Calculated properties

Compound, Space group, experiment, Method, Volume [A^3/atom]
lanthanum nickel zinc boride La₂NiZnB, No. 123, -, r2SCAN+SOC, 22.4
zirconium oxide ZrO₂, No. 137, volume 11.16 Å³/atom (diffraction), r2SCAN meta-GGA, 11.3